Calculated properties

Compound & Space group & experimental value & Functional & Volume per atom [Å^3/atom] \\
\hline
anatase HfO$_2$ & #141 & HfO2 (P21/c): volume = 11.53 Å³/atom (diffraction) & WC & 14.0 \\